With rSCAN, we obtain for PdZnAl in F-43m a volume per atom of 17.0 Å³ per atom.
With PBE, we obtain for Cr₅In₃Ge in P-3c1 a volume per atom of 17.2 Å³ per atom.
Calculations on TaTiV₂O₈ in Cm ((001) biaxial strain, ε = -2%) with CHGNet 0.3.0 (machine-learned potential) yield a volume per atom of 12.5 Å³ per atom.
With PET-OMAD-S (machine-learned potential), we obtain for ordered Cd₀.₅Zn₀.₅WO₄ in P2 a volume per atom of 11.8 Å³ per atom.
Calculations on Al₆P₅As in P3m1 with GFN1-xTB (tight binding) yield a volume per atom of 21.5 Å³ per atom.
With r2SCAN, we obtain for PbCdS₂ in P3m1 (under 3 GPa pressure) a volume per atom of 28.1 Å³ per atom.
Calculations on ScAlO3 in R3c with PW91 yield a volume per atom of 10.0 Å³ per atom. Measurements on ScAlO3 (Pnma) find a volume of 9.30 Å³/atom (293 K, diffraction).
Calculations on TaTi₂SnSe₈ in P2/m (under 2 GPa pressure) with r2SCAN+D3(BJ) yield a volume per atom of 22.3 Å³ per atom.
With PBEsol, we obtain for Ca₂ZnO₃ in Immm ((001) biaxial strain, ε = +1.2%) a volume per atom of 12.6 Å³ per atom.
With r2SCAN, we obtain for ordered HgS₀.₂₅Se₀.₇₅ in P3m1 ((0001) biaxial strain, ε = +2.4%) a volume per atom of 29.6 Å³ per atom.
With MACE-MPA-0 (machine-learned potential), we obtain for CSi₂ in P3m1 a volume per atom of 12.4 Å³ per atom.
Calculations on calcium-ferrite-type CaCo₂O₄ (uniaxial strain ε = +0.5% along [100]) with r2SCAN yield a volume per atom of 9.4 Å³ per atom.
Calculations on MoCo in R-3m with PBE (remark: not the ground state) yield a volume per atom of 13.3 Å³ per atom.
Calculations on hexagonal close-packed Tc (uniaxial strain ε = -1.2% along [1-100]) with PET-OMAD-S (machine-learned potential) yield a volume per atom of 13.9 Å³ per atom. In the lab, unstrained Tc (P63/mmc) shows a volume of 14.30 Å³/atom (diffraction).
With PBEsol, we obtain for TiHfCN in Cm (uniaxial strain ε = -0.75% along [010]) a volume per atom of 10.7 Å³ per atom.
With r2SCAN, we obtain for L10 NiFe in P4/mmm a volume per atom of 11.1 Å³ per atom. As measured, it has a volume of 11.49 Å³/atom (diffraction).
Calculations on Si₂GeC in P-4m2 (uniaxial strain ε = +1.6% along [110]) with PBEsol yield a volume per atom of 15.1 Å³ per atom.
Calculations on ordered LiTa₀.₅Nb₀.₅S₃ in Pmc2₁ with MACE-MPA-0 (machine-learned potential) yield a volume per atom of 20.6 Å³ per atom.
With rVV10, we obtain for ordered W₀.₅Mo₀.₅Te₂ in Pmmn (uniaxial strain ε = -0.75% along [001]) a volume per atom of 26.5 Å³ per atom.
With SevenNet-l3i5+D3(BJ) (machine-learned potential), we obtain for SbVBr8 in P2 (-3% biaxial strain in the (010) plane) a volume per atom of 29.9 Å³ per atom.
Calculations on LaScO₃ in R-3c with PET-MAD-S 1.6 (machine-learned potential) yield a volume per atom of 13.2 Å³ per atom. Measurements on LaScO3 (Pnma) find a volume of 13.31 Å³/atom (diffraction).
With PBEsol, we obtain for Ba₂F₂ClI in P4mm (uniaxial strain ε = -0.5% along [110]) a volume per atom of 26.1 Å³ per atom.
With PBE+D3(BJ), we obtain for SrI₂ in Fm-3m ((001) biaxial strain, ε = -1.5%) a volume per atom of 40.7 Å³ per atom. Measurements on unstrained SrI2 (Pbca) find a volume of 41.45 Å³/atom (diffraction).
Calculations on La₃TiO₆ in P3m1 with SevenNet-l3i5 (machine-learned potential) yield a volume per atom of 14.9 Å³ per atom.
With Stillinger-Weber (force field), we obtain for Cd2SeTe in P3m1 a volume per atom of 30.7 Å³ per atom.
With Stillinger-Weber (force field), we obtain for ordered Cd₀.₅Hg₀.₅Te in P3m1 (under 2 GPa pressure) a volume per atom of 32.4 Å³ per atom.
Calculations on NbAg in P4/mmm with r2SCAN yield a volume per atom of 17.3 Å³ per atom.
With LDA, we obtain for SbAlPAs in R3m a volume per atom of 26.0 Å³ per atom.
With SevenNet-l3i5 (machine-learned potential), we obtain for MgCd₃Zn₂O₆ in Cm ((001) biaxial strain, ε = +0.8%) a volume per atom of 14.6 Å³ per atom.
Calculations on YGaAlN₃ in Cm (uniaxial strain ε = +0.75% along [001]) with PET-MAD-S 1.6+D3(BJ) (machine-learned potential) yield a volume per atom of 12.7 Å³ per atom.
Calculations on MgZnGe2O6 in R3 (-1.2% uniaxial strain along [11-20]) with rigid-ion Morse (force field) yield a volume per atom of 9.8 Å³ per atom.
With LDA, we obtain for BaSrTiSnO₆ in F-43m a volume per atom of 12.5 Å³ per atom.